Calculated properties

tetragonal ZrAgGe2 [P4/nmm] was studied in HSE, where its bulk modulus equals 116 GPa.

Within PET-OMAD-S (machine-learned potential), monoclinic ordered MgGe2Te0.5SSe1.5 [Cm] is found to have a bulk modulus of 57 GPa.

trigonal Cu2ZrP2 [P-3m1] was studied in PET-OMAD-S (machine-learned potential), where its bulk modulus equals 130 GPa.

cubic Zr2AgGa [Fm-3m] was studied in GGA-PBEsol, where its bulk modulus equals 124 GPa.

Within PET-MAD-S 1.6 (machine-learned potential), MgAgCuIn [F-43m] is found to have a bulk modulus of 81 GPa.

Within GGA-PBEsol, orthorhombic InGa2Si [Pmmm] is found to have a bulk modulus of 59 GPa.

orthorhombic RhPtCuAl [Pmmm] was studied in HSE, where its bulk modulus equals 208 GPa.

Within HSE, hexagonal Ni3In2Sn [P6/mmm] is found to have a bulk modulus of 119 GPa.

trigonal HfZrSnSe6 [P312] was studied in PET-OMat-S+D3(BJ) (machine-learned potential), where its bulk modulus equals 38 GPa.

Within PET-OMat-S (machine-learned potential), trigonal KTlS [P3m1] is found to have a bulk modulus of 12 GPa.

Within PET-MAD-S 1.6 (machine-learned potential), Ba2SrCaSb2 [P-4m2] is found to have a bulk modulus of 29 GPa.

tetragonal ordered Hg0.5Zn0.5SiBi2 [I-4] was studied in GGA-PBEsol, where its bulk modulus equals 44 GPa.

Measurements on HfO2 (P21/c) find a bulk modulus of 195 GPa (X-ray diffraction under pressure). Within r²SCAN, baddeleyite-type hafnium dioxide (at 4 GPa) is found to have a bulk modulus of 199 GPa.

Within GGA-PBEsol, monoclinic ordered In0.25Ga0.75P0.5Sb0.5 [C2] is found to have a bulk modulus of 62 GPa.

Ba6Se3Te2S [C2/m] was studied in revPBE0, where its bulk modulus equals 33 GPa.

Within PET-OMAD-S (machine-learned potential), trigonal Pt9CdIn2 [P-3m1] is found to have a bulk modulus of 198 GPa.